formula, space group, method, compression modulus [GPa], measured
Ca-Sc-Pt-Zn compound CaScPt2Zn2, P-3m1, DFT (r2SCAN), 81, -
trigonal Mg3Bi2, -, r2SCAN+rVV10, 42, "bulk modulus = 37 GPa (trigonal CaAl2Si2-type, 300 K, equation of state fit to powder XRD)"
strontium niobium vanadium oxide SrNb2V2O11, R-3m, DFT (r2SCAN), 100, -
Sc2ON, R-3m, DFT (r2SCAN), 199, -
Y-Nb-Pd compound YNb2Pd9, I4/mmm, DFT (r2SCAN), 178, -
Li2SO4·H2O, P2_1, DFT (r2SCAN), 31, "bulk modulus = 25.4 GPa (single crystal, 298 K, Reuss value from measured single-crystal elastic constants)"
Y-Pd-Cu compound Y2PdCu3, Pmm2, DFT (r2SCAN), 92, -
Sc-Zr-Ni compound Sc3ZrNi4, R-3m, DFT (r2SCAN), 124, -
Mg-Pd-Zn compound Mg6Pd5Zn, Immm, DFT (r2SCAN), 95, -
cubic NaClO3, -, DFT (r2SCAN), 31, "bulk modulus = 26 GPa (single crystal, 298 K, from single-crystal elastic constants)"
La-Co-Ni compound La2CoNi2, Immm, DFT (r2SCAN), 71, -
BaZr3O4F6, Fm-3m, DFT (r2SCAN), 167, -